At the r2SCAN level, monoclinic CuLiAg2Lu4S8 in No. 8 (-2.25% biaxial strain in the (001) plane) shows a calculated direct gap Eg,dir of 2.176 eV.
At the HSE06@PBE level, InGaSe2 in P-6m2 shows a calculated direct gap Eg,dir of 1.133 eV.
According to HSE06@PBE, monoclinic Al3GaSb2As2 in No. 6 (+1% uniaxial strain along [010]) has a calculated direct gap Eg,dir of 0.980 eV.
At the HSE06 level, monoclinic SiO2 (silicon(IV) oxide) in No. 15 shows a calculated direct gap Eg,dir of 7.473 eV. In the lab, SiO2 (P42/mnm) shows an optical gap of 8.75 eV (single crystal, 290 K, optical absorption threshold).